La3Cr2N6 (space group I4/mmm)
functional: r2SCAN+rVV10
net spin moment: 0.0 μ_B/atom

CaFe<sub>2</sub>Si<sub>2</sub> (space group I4/mmm, #139)
functional: r2SCAN meta-GGA
net spin moment: 0.0 μ_B/atom

Ca<sub>2</sub>CoNi<sub>2</sub>As<sub>3</sub> (space group Immm, #71)
functional: r2SCAN meta-GGA
modulus of rigidity (G): 52 GPa
Young modulus: 131 GPa

Na<sub>3</sub>GeO<sub>3</sub>(NH<sub>2</sub>) (space group P-1, #2)
functional: r2SCAN meta-GGA
STH level depth: 2.34 eV
hole self-trapping energy: 0.903 eV

BaTeO<sub>3</sub> (space group P2<sub>1</sub>/m, #11)
functional: HSE06 hybrid DFT
theoretical E<sub>g</sub>^dir: 3.90 eV
lab value: smallest direct gap 3.8 eV (powder, diffuse reflectance)

Ba2CaMoO6 (space group Fm-3m)
functional: r2SCAN meta-GGA
density: 5.70 g/cm³
crystal binding energy relative to isolated atoms: 5.83 eV/atom

Ca<sub>2</sub>AgZn<sub>3</sub> (space group Cm, #8)
functional: r2SCAN meta-GGA
cell volume per atom: 21 Å³/atom

Mg2RhAg (space group P4/mmm)
functional: r2SCAN+rVV10
density: 6.70 g/cm³
energy relative to competing phases: -1 meV per atom
crystal binding energy relative to isolated atoms: 3.52 eV/atom
total DOS at the Fermi energy: 0.31 per eV per atom